formula, space group, system, experiment, functional, result
rock-salt calcium telluride, #225, -, optical gap = 4.1 eV, DFT-HSE06, theoretical E_gap 2.25 eV
GeSi₃Sn₄, #25, "substitutional As on the Si site (As_Si) (site 1 of 3), 8.33% As", -, DFT-PBE, theoretical HOMO-LUMO energy gap ΔEHL 0.000 eV
Ga₂SeTe, #164, -, -, revPBE+D3(BJ), V/N 26.5 A^3/atom
GeSi₃TaTi(1 0 0) slab, #5, 8.4 Å film, -, MACE-MPA-0 (machine-learned potential), surface energy per unit area 1.75 J m⁻²
zirconium titanium nitride ZrTiN₂, #123, "(1 1 0) surface, 6.6 Å film", -, DFT-PBE, electronic density of states near the Fermi level (within about 0.2 eV) 0.437 states/eV per atom
As₃PSn₂Zn₂, #5, -, -, MACE-MPA-0+D3(BJ) (machine-learned potential), enthalpy of formation -0.16 eV/atom
indium bismuthide, #194, -, InBi (P4/nmm): volume = 29.88 Å³/atom (diffraction), DFT-PBE, V/N 31.9 A^3/atom
gallium aluminum arsenide Ga₄AlAs₅, #82, "(1 0 0) surface, 18.2 Å film", -, PET-MAD-S 1.6+D3(BJ) (machine-learned potential), surface energy per unit area 1.31 J m⁻²